DFT results

| Compound | Space group | System | Theory | Remark | Result | observed |
|---|---|---|---|---|---|---|
| C40 tantalum disilicide | P6_422, #181 | - | DFT-PBE | - | formation energy per atom -0.47 eV atom⁻¹ | formation enthalpy -119.3 kJ/mol (hexagonal) |
| Ga2PAs | Pmn21 | - | GFN1-xTB (tight binding) | - | Debye temperature ΘD from the average sound velocity 317.8 K | - |
| epsilon-molybdenum trioxide | - | - | GLLB-SC | doubtful | directional harmonic mean hole mass ⟨1/mh*⟩⁻¹ 1.915 m₀ | - |
| trigonal NbSi2C3 | P3m1, #156 | (11-20) slab, 9.4 Å film | DFT-PBEsol | - | electronic density of states near the Fermi level (within about 0.2 eV) 0.263 states/eV per atom | - |
| rhombohedral MgZnSiGeO6 | R3, #146 | - | PBE+D3 | - | MgZnGe2O6–MgZnSi2O6 mixing energy (R3 endmembers as reference) 4.784 meV atom⁻¹ | - |
| MgZn3S4 | P3m1 | neutral S vacancy (site 1 of 4), 32-atom cell | HSE06@PBE | - | computed widest band gap in the vicinity of the Fermi level 2.512 eV; computed gap between the highest occupied and lowest unoccupied levels 2.512 eV | Zn0.75Mg0.25S (alloy, P63mc): band gap 3.95 eV (film, 300 K, optical transmission) |
| GeMg2Se3 | P-3m1 | - | rev-vdW-DF2 | - | computed Eg (direct) 1.227 eV | - |
| monoclinic H4FeMnO4 | P2/m, #10 | isolated sheet, 2 layers | PW91 | not the ground state | net magnetic moment μ 0.90 μB/atom | - |
| trigonal Fe2Ni | P-3m1, #164 | (10-10) slab, 13.5 Å film | PW91 | - | E_vac − EF 3.97 eV | - |
| monoclinic Ti2GeSiO8 | C2, #5 | - | DFT-PBEsol | - | bulk elastic modulus 19 GPa | - |
| hexagonal niobium disulfide (NbS2) | P6_3/mmc, #194 | isolated sheet, 3 layers | DFT (LDA) | - | electronic density of states near the Fermi level (within about 0.2 eV) 0.820 states/eV per atom | - |
| hexagonal CaCuP | P6_3/mmc, #194 | Hg at the Cu position, 1 in 8 | r2SCAN+SOC | - | electronic density of states near the Fermi level (within about 0.4 eV) 0.268 states/eV per atom | - |
| trigonal In3P2As | P3m1, #156 | (11-20) slab, 8.3 Å film | DFT (LDA) | - | mean nearest-neighbor separation 2.518 angstrom; film thickness t from the outermost nuclear positions 7.004 angstrom; separation of the closest pair of atoms 2.492 angstrom | - |
| wolframite-type ScTaO4 | P2/c | neutral Sc vacancy, 24-atom cell, from the pure elements | DFT (LDA) | doubtful: it includes the strain energy of another functional's geometry | formation energy 15.43 eV | - |
| tetragonal BaClBr | P4/nmm, #129 | (100) slab, 4.9 Å film | SCAN | - | CBM depth below vacuum 1.92 eV | - |
| cubic Al3Ag | Pm-3m, #221 | (111) slab, 14.1 Å film | WC | doubtful | electronic density of states near the Fermi level (within about 0.2 eV) 0.444 states/eV per atom | - |